compound	symmetry	system	theory	remark	formation energy [eV per atom]	experimental value
ZnBa	Pnma	-	PBEsol	-	-0.1	-
Sn4Cu2Ag	R-3m	-	PET-OMat-S (machine-learned potential)	-	0.0	-
AuUCsSe3	Cmcm	-	TM	doubtful: it includes the strain energy of another functional's geometry	-1.0	-
Ba3ScBi2O9	P-3m1	-	TM	doubtful: it includes the strain energy of another functional's geometry	-2.4	-
ScPd8	I4/mmm	-	LDA	doubtful: it includes the strain energy of another functional's geometry	-0.4	-
AgCu3Al6	P3m1	-	LAK	-	0.0	-
Ag5Cu4	I4/mmm	-	r2SCAN	-	0.1	-
HfZrO4	R-3m	-	LDA	-	-3.9	-
NbTaN2	Pmm2	Pmm2 order with 25% unlike pairs	HSE06	doubtful: it includes the strain energy of another functional's geometry	-1.3	-
TaInF3	Pm-3m	-	PBEsol	doubtful: a missing or small moment may come from starting with too little spin, or none	-1.5	-
hafnium titanate	Cmmm	-	RPA@r²SCAN	-	-3.4	HfTiO4 (orthorhombic alpha-PbO2 type, disordered, Pbcn): formation enthalpy -2034 kJ/mol (powder, 298 K, oxide-melt solution calorimetry with tabulated oxide enthalpies)
Au2AsPO8	P-4	-	MACE-MPA-0 (machine-learned potential)	-	-1.1	-
zinc tungsten oxide	I4_1/a	-	PBEsol	-	-1.9	ZnWO4 (P2/c): formation enthalpy -293 kcal/mol, or -2.12 eV/atom (298 K)
PtZnLu2O6	C2/m	-	MACE-MPA-0 (machine-learned potential)	-	-2.3	-
Cd2Au3PdCa2	P3m1	-	optB88-vdW	doubtful: it includes the strain energy of another functional's geometry	-0.7	-
Ni2PtCoRu2	P4mm	-	r2SCAN	doubtful	0.1	-
PtZrHfS6	Cm	-	SCAN+rVV10	doubtful: it includes the strain energy of another functional's geometry	-1.4	-
ScAg2AsS4	P2/m	-	LDA	doubtful: it includes the strain energy of another functional's geometry	-0.7	-
Na2CdSiSe4	I-42m	-	PBEsol	-	-0.7	-
Sn3MgO4	P4mm	-	r²SCAN+rVV10	doubtful: it includes the strain energy of another functional's geometry	-1.7	-
Cs2N2F	C2/m	-	MS1	-	-1.1	-
RuIn3	P42/mnm	-	BEEF-vdW	-	-0.1	-
Hf4CN2	P1	P1 order with 25% unlike pairs	r2SCAN	-	-1.4	-
Rh5Ge	C2/m	-	PBEsol	-	-0.2	-